Calculated properties

hexagonal HfB2, -2.4% strain applied along the [0001] axis; PET-OMAD-S (machine-learned potential); cell volume per atom 9.6 Å3/atom [experiment: unstrained HfB2 (P6/mmm): volume 9.90 Å³/atom (diffraction)]
antifluorite Na2Se (Fm-3m, #225); PBE+D3(BJ); cell volume per atom 25.6 Å3/atom [experiment: volume 26.31 Å³/atom (diffraction)]
cubic Ag (Fm-3m, #225); CHGNet 0.3.0 (machine-learned potential); cell volume per atom 18.0 Å3/atom [experiment: volume 16.87 Å³/atom (diffraction)]
trigonal TaMoC2 (P-3m1, #164); DFT-PBE; cell volume per atom 11.2 Å3/atom
rhombohedral RbScS2 (R-3m, #166); MACE-MPA-0 (machine-learned potential); cell volume per atom 24.7 Å3/atom [experiment: volume 23.98 Å³/atom (293 K, diffraction)]
B2 IrAl (Pm-3m), -1.5% biaxial strain in the (001) plane; optB86b-vdW; cell volume per atom 13.5 Å3/atom
rhombohedral NaNCO (R3m, #160); DFT-PBEsol; cell volume per atom 14.3 Å3/atom [experiment: volume 13.93 Å³/atom (diffraction)]
rhombohedral ordered Mg0.5Zn0.5O (R3m, #160), (0001) plane strained biaxially by +1.5%; PBE+D3; cell volume per atom 12.3 Å3/atom